Calculated properties

r²SCAN run on BaYCuS₃ [Cmcm] finished: atomic volume = 23.2 Å³/atom
r²SCAN run on HgP2 [Pna21] finished: atomic volume = 23.1 Å³/atom
rSCAN run on In₂NP [P3m1] finished: atomic volume = 20.2 Å³/atom
PBEsol run on RuAl [Pm] finished: atomic volume = 13.6 Å³/atom [measured: RuAl (Pm-3m): volume 13.39 Å³/atom (diffraction)]
PBEsol run on Au₄Cu [I4/mmm] finished: atomic volume = 15.9 Å³/atom
MS0 run on ZrPtGa₂ [Cmcm] finished: atomic volume = 16.5 Å³/atom
r²SCAN run on Mg₃Zn₄O₇ [R3m], ε_biax = +2% in the (0001) plane finished: atomic volume = 12.1 Å³/atom
r²SCAN run on TaNO [I4₁md], ε_biax = -1.5% in the (001) plane finished: atomic volume = 13.0 Å³/atom [measured: unstrained TaNO (P21/c): volume 10.76 Å³/atom (diffraction)]
BLYP run on Pd₂In₃ [P-3m1], uniaxial strain ε = +2.4% along [0001] finished: atomic volume = 23.0 Å³/atom
r²SCAN+rVV10 run on In₄S₅Te [C2/m] finished: atomic volume = 24.2 Å³/atom
r²SCAN+rVV10 run on ZrTiNi₆ [Cmmm] finished: atomic volume = 12.1 Å³/atom
PET-OMAD-S (machine-learned potential) run on SnGe₄C [I-4m2] finished: atomic volume = 20.3 Å³/atom
PET-OMAD-S (machine-learned potential) run on Sn2GeSiO8 [Cmmm] finished: atomic volume = 10.3 Å³/atom
GFN1-xTB (tight binding) run on α-Ti [P6₃/mmc] finished: atomic volume = 18.3 Å³/atom [measured: volume 17.66 Å³/atom (diffraction)]
r²SCAN run on CdPb3Se3Te [R3m] finished: atomic volume = 32.7 Å³/atom
r²SCAN-L run on SrPtZnAl₂ [I4mm] finished: atomic volume = 20.3 Å³/atom
MACE-MPA-0 (machine-learned potential) run on IrB [Cmcm] finished: atomic volume = 11.3 Å³/atom
r²SCAN+D4 run on BaAlBO₃F₂ [P6₃/m] finished: atomic volume = 12.0 Å³/atom [measured: volume 12.12 Å³/atom (diffraction)]
PBEsol+D3(BJ)-ATM+SOC run on IrSF [P3m1] finished: atomic volume = 14.8 Å³/atom
Tersoff (force field) run on wurtzite GaN, ε_biax = +3% in the (10-10) plane finished: atomic volume = 11.8 Å³/atom [measured: unstrained GaN (P63mc): volume 11.52 Å³/atom (diffraction)]
r²SCAN run on Mg2ScTaO6 [R3], +1.5% biaxial strain in the (0001) plane finished: atomic volume = 11.2 Å³/atom
LDA run on Cu₂InGaTe₄ [I-42m] finished: atomic volume = 27.4 Å³/atom
HSE06 run on IrCu₂Al [F-43m] finished: atomic volume = 12.9 Å³/atom
vdW-DF3-opt1 run on BaCaSb [P4/nmm] finished: atomic volume = 35.6 Å³/atom